Q: What does r²SCAN+rVV10 give for La4Au3Sb8 (P-4m2)?
A: The cell volume per atom is 27.4 Å3/atom.

Task: estimate the r²SCAN+rVV10 result for Ba2IrS (P21/m).
Answer: cell volume per atom 31.0 Å3/atom

Q: What does r²SCAN give for Ir1 Mn8 Nb3 (P3m1)?
A: The cell volume per atom is 14.3 Å3/atom.

Task: estimate the r²SCAN+U result for F8 Pu2 Ti1 (C2/m).
Answer: cell volume per atom 15.2 Å3/atom

Task: estimate the r²SCAN+rVV10 result for C18H14Cl2CoN2 (P2/c).
Answer: cell volume per atom 10.2 Å3/atom

Q: What does r²SCAN give for Pt1 Ta2 Ti1 (P4_2/mmc)?
A: The cell volume per atom is 16.8 Å3/atom.

Q: What does r²SCAN+rVV10 give for C15H12Cl2N2O2 (P-1)?
A: The cell volume per atom is 10.3 Å3/atom.

Q: What does r²SCAN give for O6 Se1 Sr3 (R-3)?
A: The cell volume per atom is 13.8 Å3/atom.

Task: estimate the r²SCAN+U result for F1 Fe2 Li2 O9 P2 (P1).
Answer: cell volume per atom 10.7 Å3/atom

Task: estimate the r²SCAN result for Fr3PdF7 (P4/mbm).
Answer: cell volume per atom 21.5 Å3/atom

Q: What does r²SCAN+rVV10 give for Hf1 K2 Pu2 Se6 (C2/m)?
A: The cell volume per atom is 30.6 Å3/atom.

Q: What does r²SCAN+U give for Ba1 Cr1 F7 (P2_1/c)?
A: The cell volume per atom is 14.2 Å3/atom.

Task: estimate the r²SCAN result for Al7 Ba2 Cu1 (P-4m2).
Answer: cell volume per atom 23.0 Å3/atom

Task: estimate the r²SCAN+rVV10 result for Cu1 La2 Te5 Y1 (Cmc2_1).
Answer: cell volume per atom 30.1 Å3/atom

Q: What does r²SCAN+rVV10 give for ytterbium oxychloride (R-3m)?
A: The cell volume per atom is 18.2 Å3/atom.

Q: What does r²SCAN+U give for brownmillerite Sr2Mn2O5 (Ima2)?
A: The cell volume per atom is 13.4 Å3/atom.
Experimentally, Sr2Mn2O5 (Pbam) has a volume of 12.58 Å³/atom (diffraction).

Task: estimate the r²SCAN+rVV10 result for Fr1 Hg1 Lu1 S3 (Cmcm).
Answer: cell volume per atom 28.0 Å3/atom

Q: What does r²SCAN give for Ge3 La2 Mn1 Pt4 (P-4m2)?
A: The cell volume per atom is 19.5 Å3/atom.

Task: estimate the r²SCAN result for Au6 Si1 Sn1 Sr2 (Pmmn).
Answer: cell volume per atom 23.7 Å3/atom

Task: estimate the r²SCAN result for Ga1 Si1 Zr4 (P4/mcc).
Answer: cell volume per atom 19.9 Å3/atom

Task: estimate the r²SCAN result for SrBi2ScO6 (R3).
Answer: cell volume per atom 15.2 Å3/atom

Q: What does r²SCAN give for Cd7 Th6 (Pbam)?
A: The cell volume per atom is 26.6 Å3/atom.
Experimentally, it has a volume of 27.00 Å³/atom (diffraction).

Task: estimate the r²SCAN+U result for Ce2SiO4Te (Pbcm).
Answer: cell volume per atom 16.5 Å3/atom
As measured, it has a volume of 16.33 Å³/atom (153 K, diffraction).

Q: What does r²SCAN give for Au1 Ba2 Sr1 (Pnna)?
A: The cell volume per atom is 51.5 Å3/atom.